DFT results

ZrSnHf2Si4O16 (Immm) | RPBE | calculated direct band gap: 2.171 eV
KLaHf2O6 (P4/mmm) | GGA-PBE | heat of formation: -3.22 eV per atom
CsAlSiO4 (P63) | r²SCAN | volume: 16.2 Å^3/atom [expt.: CsAlSiO4 (Pna21): volume = 16.22 Å³/atom (diffraction)]
L12 Ni3Si | AM05 (remark: doubtful) | density of electronic states g(E) within roughly 0.2 eV on either side of the Fermi level: 0.460 states/eV per atom
TiMo3N4 (P-6m2) | PET-OMat-S (machine-learned potential) | volume: 10.0 Å^3/atom
PbCdGeS4 (I-4), +2.4% biaxial strain in (001), no Poisson relaxation | GGA-PBEsol | strain energy: 5.615 meV atom⁻¹ | mean in-plane normal stress in the tension-positive convention: 1.457 GPa
TiPbCSn (P3m1), 2 GPa | MACE-MPA-0 (machine-learned potential) | volume: 20.8 Å^3/atom
As2Te3, 2D sheet, uniaxial strain of -0.75% parallel to the shortest primitive vector | HSE | EA: 3.88 eV
ordered WS1.5Se0.5 (P21/m) | r2SCAN+rVV10 (remark: doubtful: it includes the strain energy of another functional's geometry) | relative energy vs. Pmm2 ordering: -0.611 meV atom⁻¹
Ruddlesden-Popper Sr2HfO4, -0.8% biaxial strain parallel to (100) | GGA-PBE | c-axis lattice parameter: 12.72 Å | mass per unit volume: 6.467 g/cc | mean NN distance: 2.160 Å | minimum distance from Sr to its nearest neighbors: 2.394 Å | d_max from Sr to its first coordination shell: 2.394 Å | perpendicular strain ε_⊥ along the (100) normal: 0.370 %
CsPbClI2 (P4/mmm) | MACE-MPA-0 (machine-learned potential) | C44: 3.82 GPa
WCrP2Cl2 (P-6m2) | rev-vdW-DF2 | volume: 16.3 Å^3/atom
AuIn2 (Fm-3m), -0.5% biaxial strain in the (001) plane | GGA-PBE | density of electronic states g(E) within roughly 0.2 eV on either side of the Fermi level: 0.352 states/eV per atom | ⟨v_F⟩: 11.40 10⁵ m/s | strain energy: 0.257 meV atom⁻¹ | mean in-plane normal stress in the tension-positive convention: -0.372 GPa
K2CuFeBr6 (P4/mmm) | GGA-PBE | heat of formation: -0.99 eV per atom
ordered In0.25Ga0.25Al0.5Sb (Pmm2), 3 GPa | GGA-PBEsol | volume: 28.8 Å^3/atom
Co12ZnAl3 (P4/mmm) | PET-OMat-S (machine-learned potential) | volume: 11.4 Å^3/atom